Q: What does LDA give for Ga2AlPAs2 (space group I-4m2)?
A: The atomic volume is 22 Å³/atom.

Task: estimate the PBEsol result for monoclinic AgBiO2 (space group C2/m).
Answer: atomic volume 18 Å³/atom

Task: estimate the WC result for monoclinic Ti2PtPdSi4 (space group Pm) (-1.2% biaxial strain parallel to (100)).
Answer: atomic volume 15 Å³/atom

Task: estimate the r2SCAN result for cubic perovskite YRh3B.
Answer: atomic volume 15 Å³/atom
Experimentally, YRh3B (Pm-3m) has a volume of 14.44 Å³/atom (diffraction).

Q: What does PBE+D3 give for tetragonal Ga4PBi2Sb (space group I-42m) (external pressure of 0.5 GPa)?
A: The atomic volume is 28 Å³/atom.

Task: estimate the revPBE+D3(BJ) result for tetragonal calcium hydride bromide (space group P4/nmm) (-1% biaxial strain parallel to (001)) (remark: doubtful: it relaxed to a cell whose proportions differ from the given one's by over 8%).
Answer: atomic volume 18 Å³/atom
Experimentally, unstrained CaHBr (P4/nmm) has a volume of 19.62 Å³/atom (diffraction).

Q: What does SevenNet-l3i5 (machine-learned potential) give for tetragonal Sr2SbF (space group P4/mmm)?
A: The atomic volume is 30 Å³/atom.

Task: estimate the PBE+U result for tetragonal EuMn4Al8 (space group I4/mmm).
Answer: atomic volume 16 Å³/atom

Q: What does SevenNet-0 (machine-learned potential) give for Sr2TiRuO6 (space group I4/m)?
A: The atomic volume is 12 Å³/atom.

Q: What does r²SCAN+rVV10 give for NbTaS4 (space group P2/m) (at 1 GPa)?
A: The atomic volume is 19 Å³/atom.

Q: What does PBEsol give for L11 PtCo (remark: not the ground state)?
A: The atomic volume is 13 Å³/atom.
Experiment gives PtCo (P4/mmm) a volume of 13.34 Å³/atom (diffraction).

Q: What does SevenNet-0+D3(BJ) (machine-learned potential) give for monoclinic Hf2ZrTiO8 (space group P2/m)?
A: The atomic volume is 12 Å³/atom.

Task: estimate the WC result for diamond (carbon).
Answer: atomic volume 6 Å³/atom
Experiment gives C (Fd-3m) a volume of 5.67 Å³/atom (313 K, diffraction).

Task: estimate the PET-MAD-S 1.6+D3(BJ) (machine-learned potential) result for rhombohedral ZrSiC2 (space group R3m) (uniaxially strained by +1.5% along [0001]).
Answer: atomic volume 13 Å³/atom

Task: estimate the PET-OMat-S (machine-learned potential) result for monoclinic Ta5NbC2N4 (space group Cm).
Answer: atomic volume 12 Å³/atom

Q: What does PBE give for orthorhombic HfTiZr2O8 (space group C222)?
A: The atomic volume is 14 Å³/atom.

Q: What does EAM (force field) give for tetragonal Zr2Ni (space group I4/mcm)?
A: The atomic volume is 18 Å³/atom.
When Zr2Ni (I4/mcm) is measured, the volume is 18.47 Å³/atom (diffraction).

Task: estimate the r²SCAN+SOC result for SrSc2NbO6 (space group R32) (at 6 GPa).
Answer: atomic volume 12 Å³/atom

Task: estimate the PBEsol result for orthorhombic MoTi3V2N6 (space group Pmm2).
Answer: atomic volume 9 Å³/atom

Q: What does rev-vdW-DF2 give for monoclinic lanthanum scandate (space group P2/m)?
A: The atomic volume is 14 Å³/atom.
In the lab, LaScO3 (Pnma) shows a volume of 13.31 Å³/atom (diffraction).

Q: What does PBE give for Ti2CO2 (space group I-4m2) (+3% uniaxial strain along [100])?
A: The atomic volume is 14 Å³/atom.

Q: What does PBEsol give for monoclinic Sc2TaNbO8 (space group P2)?
A: The atomic volume is 12 Å³/atom.

Q: What does SevenNet-l3i5 (machine-learned potential) give for rhombohedral Zn2ZrGeO6 (space group R3)?
A: The atomic volume is 11 Å³/atom.

Q: What does PBE+U give for monoclinic Pb7Bi2VO12 (space group C2)?
A: The atomic volume is 22 Å³/atom.